Simulation summary

At the PBEsol level, zinc-blende gallium nitride (F-43m) (+2% equibiaxial strain in (110)) shows an effective mass of electrons of 0.14 m_0. Measurements on unstrained GaN (zincblende, F-43m) find an electron mass of 0.15 m_e (band edge). According to PET-OMat-S (machine-learned potential), CsCl-type PbLi has a V/N of 22.7 Å3/atom. When it is measured, the volume is 21.84 Å³/atom (diffraction). According to GFN1-xTB (tight binding), hexagonal Mo3NbS8 (P-6m2) (+1.5% equibiaxial strain in (0001)) (remark: doubtful: it relaxed to a cell whose proportions differ from the given one's by over 8%) has a V/N of 17.8 Å3/atom. At the PBE+U level, tetragonal Ga10NiGd2 (I4/mmm) shows an a of 4.319 Å and a c of 26.36 Å. According to SevenNet-0 (machine-learned potential), rhombohedral HfTi2PbO6 (R32) has a formation energy of -2.55 eV atom⁻¹. According to MACE-MPA-0 (machine-learned potential), rhombohedral Al2CuB6 (R-3m) has a bulk modulus B0 of 189 GPa. According to LDA, cubic FeNi (Pm-3m) (pressurized to 5 GPa) has an electronic density of states near the Fermi level (within about 0.2 eV) of 1.533 states/eV per atom, an electron spin polarization in an energy window around EF of -83.77 % and a maximum local spin moment of 2.582 μ_B. In the lab, Fe0.5Ni0.5 (alloy, Fm-3m) at ambient pressure shows an ordered moment of 2.54 μB (single crystal, for Fe, 300 K, disordered, neutron scattering). At the r2SCAN level, orthorhombic CuH2AsO4 (Pna21) (-1.5% axial strain along [010] at fixed cross-section) shows a theoretical band gap Eg of 0.38 eV.